Computed values

F2 O1 Sn1 (Pca21); r2SCAN+rVV10; mean Bader charge (Sn): 2.71 e; mean Bader charge (O): -1.29 e; mean Bader charge (F): -0.71 e
AgGaS2 (Pna21); GW (G0W0@r2SCAN); theoretical least direct gap: 2.52 eV; quasiparticle weight at valence top: 0.77; quasiparticle weight at conduction bottom: 0.80; theoretical band gap with spin-orbit coupling: 2.51 eV; theoretical least direct gap with spin-orbit coupling: 2.51 eV; vs lab value: AgGaS2 (Pna21): band gap = 2.7 eV (nanostructure, 295 K, optical absorption)
KGdCu2F8 (I422); r2SCAN+U; largest spin moment within a sphere: 6.88 μB
Pd4CuBi (C2/m); DFT-r2SCAN; nearest neighbours (Pd–Cu): 2.75 Å; nearest neighbours (Pd–Bi): 2.78 Å
C2H16N2Na4O16P4Zn (P-1); r2SCAN+rVV10; energy of formation: -1.44 eV/atom
Cl5 F1 Rb2 U1 (Cm); r2SCAN+U; field gradient Vzz (F): 1.48 ×10²¹ V/m²; field gradient's asymmetry (F): 0.13
Al2 Au4 Cu1 Sc1 (R-3m); DFT-r2SCAN; colour CIELAB (L*): 80; colour CIELAB (a*): 2; colour CIELAB (b*): 2; colour CIELAB (C*): 3
Co1 La1 Mg1 Y2 (P4/mmm); DFT-r2SCAN; volume: 29.5 Å³/atom
Se6 Si1 Sn4 (Cc); DFT-HSE06; theoretical least direct gap: 1.60 eV; theoretical band gap with spin-orbit coupling: 1.42 eV; theoretical least direct gap with spin-orbit coupling: 1.44 eV
BaCaFe4O7 (Cc); DFT-HSE06; theoretical band gap: 2.36 eV
Ag6 Cu1 Mg5 (Immm); DFT-r2SCAN; width of hyperbolic range: 0.00 eV; mean interband ε2 from 800 to 2500 nm: 23
Cs2Sr2AsP (P4mm); DFT-HSE06; theoretical least direct gap: 1.99 eV; theoretical band gap with spin-orbit coupling: 1.82 eV
Ag2 La2 Sr1 (P4/mbm); DFT-r2SCAN; field gradient Vzz (Sr): 4.19 ×10²¹ V/m²; field gradient's asymmetry (Sr): 0.00; quadrupole coupling size (Sr): 30.9 MHz; highest NQR line (Sr): 5.15 MHz; field gradient Vzz (La): -5.23 ×10²¹ V/m²; field gradient's asymmetry (La): 0.99
Ca1 In1 Mg1 Sc1 (F-43m); DFT-r2SCAN; interband ε2 (0.5 eV): 67; interband ε2 (0.75 eV): 50; interband ε2 (1 eV): 19; interband ε2 (1.25 eV): 20; interband ε2 (1.5 eV): 27; interband ε2 (2 eV): 13
K2Ni(H2P2O7)2·2H2O (P-1); r2SCAN+U; electrons per atom (filled shells, K 3p): 6.0; band centre from the valence band top (filled shells, K 3p): -11.04 eV; electrons per atom (filled shells, Ni 3d): 8.2; band centre from the valence band top (filled shells, Ni 3d): -1.63 eV; electrons per atom (filled shells, H 1s): 0.4; band centre from the valence band top (filled shells, H 1s): -7.17 eV
As1 Mg23 Y6 (Fm-3m); DFT-r2SCAN; plasma frequency: 2.59 eV; rms Fermi velocity: 3.16 ×10⁵ m/s; resistivity times mean free path: 26.6 ×10⁻¹⁶ Ω m²
Fe1 Lu1 O3 Rb1 (Cmcm); r2SCAN+U; electrons per atom (filled shells, Fe 3d): 6.2; band centre from the valence band top (filled shells, Fe 3d): -4.18 eV; electrons per atom (filled shells, O 2p): 5.1; band centre from the valence band top (filled shells, O 2p): -3.61 eV
Ag1 Ir4 La6 (Cmcm); DFT-r2SCAN; energy of formation: -0.66 eV/atom
La8 Rh5 Ru1 (I-4); DFT-r2SCAN; states at the Fermi level: 0.49 per eV per atom
As1 Pd6 Sn1 (P4/mmm); DFT-r2SCAN; plasma frequency: 3.22 eV; rms Fermi velocity: 3.68 ×10⁵ m/s; resistivity times mean free path: 18.6 ×10⁻¹⁶ Ω m²; lowest plasma frequency: 3.03 eV; highest plasma frequency: 3.31 eV; resistivity times mean free path along best axis: 17.1 ×10⁻¹⁶ Ω m²
Ge2 Mn1 Ni9 (P4/mmm); r2SCAN + SOC; spin magnetisation: 0.60 T
CsMnBr2Cl (P4/mmm); r2SCAN+U+rVV10; mean Bader basin volume (Cs): 35.9 Å³; mean Bader basin volume (Mn): 11.9 Å³; mean Bader basin volume (Br): 34.8 Å³; mean Bader basin volume (Cl): 30.2 Å³
Mo3 Sb2 Ti3 (R32); DFT-r2SCAN; unscreened plasma energy of free electrons: 1.54 eV; least unscreened plasma energy over polarisations: 1.48 eV; lowest plasmon: 20.30 eV; sunlight absorbed by an opaque piece: 40 %; daylight through a 10 nm film: 13 %; width of hyperbolic range: 0.00 eV
As1 Cd1 P1 Si1 (I212121); r2SCAN shifted to the HSE06 gap; refractive index at 589 nm (along a): 3.62; refractive index at 589 nm (along b): 3.62; refractive index at 589 nm (along c): 3.66
Zr2TiPt (P4/mmm); DFT-r2SCAN; interband ε2 (3 eV): 11; interband ε2 (5 eV): 11
Cr1 O6 Rb1 Te1 (P312); DFT-HSE06; theoretical band gap: 2.61 eV
C6H2Cl4 (P21/c); r2SCAN+rVV10; nearest neighbours (C–H): 1.08 Å; nearest neighbours (C–C): 1.38 Å; nearest neighbours (C–Cl): 1.71 Å
Au1 Cs2 F6 Rb1 (Fm-3m); DFT-r2SCAN; energy of formation: -2.28 eV/atom
Ge1 S4 Zn2 (I-42m); r2SCAN + SOC; valence split off energy: 0.070 eV; valence spin splitting: 3 meV; valence spin splitting coefficient α: 0.11 eV Å; conduction spin splitting: 0.00 meV
Mn1 P1 Ta1 (P-62m); DFT-r2SCAN; quadrupole coupling size (Mn): 8.75 MHz; highest NQR line (Mn): 2.43 MHz
Au11 Ga1 Sr1 (C2/m); DFT-r2SCAN; energy of formation: -0.25 eV/atom
Ga1 Li2 (Cmcm); DFT-r2SCAN; field gradient Vzz (Ga): 3.37 ×10²¹ V/m²; field gradient's asymmetry (Ga): 0.73; quadrupole coupling size (Ga): 13.9 MHz; highest NQR line (Ga): 7.57 MHz